Computed values

compound	symmetry	system	theory	remark	result	measured
chalcopyrite AgAlTe2	-	-	HSE06@PBE	-	calculated bandgap energy 2.0 eV	band gap = 2.27 eV (300 K, room-temperature measurement quoted from Tell et al.)
ordered Cd0.5Mg0.5Cl2	-	2D sheet, in-plane εxx = εyy = +1.6%	GGA-PBE	-	mean nearest-neighbour (NN) spacing 2.574 Å; distance between the outermost atomic planes 2.793 Å; minimum first-shell distance around Cl 2.548 Å; longest Cl–neighbour distance in the first coordination sphere 2.686 Å	-
Fe2PtNi	Pmmm	-	GGA-PBEsol	-	net spin moment 1.6 μ_B/atom	-
Pb2HfTiO6	P4mm	-	r²SCAN	doubtful: it includes the strain energy of another functional's geometry	E_f -2.7 eV/atom	-
Ru3Co	P-6m2	+2% biaxial strain in the (0001) plane, other dimensions held	DFT-LDA	-	electronic density of states near the Fermi level (within about 0.2 eV) 1.295 states/eV per atom; average vF 3.423 10⁵ m/s	-
Y3Ge6N11	P4bm	+0.5% biaxial strain in the (001) plane	PET-OMAD-S+D3(BJ) (machine-learned potential)	-	volume per atom 13 Å3/atom	-
InSe (indium selenide)	F-43m, No. 216	-	DFT-LDA	doubtful: it includes the strain energy of another functional's geometry	total-energy difference E − E_P63/mmc 279.0 meV/atom	-
Pd5In3	Pbam	-0.5% biaxial strain in the (010) plane	PET-OMat-S (machine-learned potential)	-	volume per atom 17 Å3/atom	unstrained Pd5In3 (Pbam): volume = 16.35 Å³/atom (diffraction)
ordered Mg0.5Zn0.5S0.5Se0.5	P3m1, No. 156	-	PET-OMat-S (machine-learned potential)	-	softest optical mode frequency at q = 0 (negative if unstable) 69.65 cm^-1	-
InGaBi2	P-4m2	-	PBE+D3(BJ)	doubtful	electronic density of states near the Fermi level (within about 0.2 eV) 0.098 states/eV per atom	-
intermetallic NiHf2	Fm-3m, No. 225	-	vdW-DF-C09	-	electronic density of states near the Fermi level (within about 0.2 eV) 1.539 states/eV per atom	-
Ag	R-3m, No. 166	ε_[1-100] = +3%, uniaxial	DFT-LDA	-	volume per atom 16 Å3/atom	unstrained Ag (Fm-3m): volume = 17.05 Å³/atom (293 K, diffraction)